PBE0@PBE gives a 2D slab of ordered W0.5Mo0.5Te2 (space group C2/m, monoclinic) (2L) a calculated bandgap energy of 2.05 eV.
PBE predicts that the (010) surface of CdMg3O4 (space group Cm) (6.7 Å film) has a calculated bandgap energy of 2.07 eV.
PBE+D3(BJ) predicts that a 2D slab of platinum disulfide (space group P-3m1, trigonal) (4L) has a calculated bandgap energy of 0.44 eV. In experiments on PtS2 (1T layered, P-3m1), the band gap is 1.03 eV (few layers, film, 3.8 nm, 77 K, STS).
PBE gives the (010) surface of In2GaAs2Sb (space group Imm2) (19.6 Å film) a calculated bandgap energy of 0.22 eV.
PBE+D3(BJ) gives a thin (100)-oriented layer of ordered Sn0.5Ge0.5O2 (~10 Å slab cut parallel to {110} of the tetragonal parent structure, with S occupying the outermost O sites) a calculated bandgap energy of 0.00 eV.
PBE predicts that a (10-10)-oriented surface of wurtzite indium antimonide (12.1 Å thick film) has a calculated bandgap energy of 0.48 eV. In the lab, bulk InSb (zincblende, F-43m) shows a band gap of 0.17 eV (300 K).
HSE06 gives aragonite-type strontium carbonate a calculated bandgap energy of 6.38 eV.
PBEsol predicts that Ga3AlN4 (space group Pmc21) has a calculated bandgap energy of 2.27 eV. As measured, Ga3AlN4 (alloy, P63mc) has a band gap of 3.95 eV (film, 106 nm, 300 K, spectroscopic ellipsometry).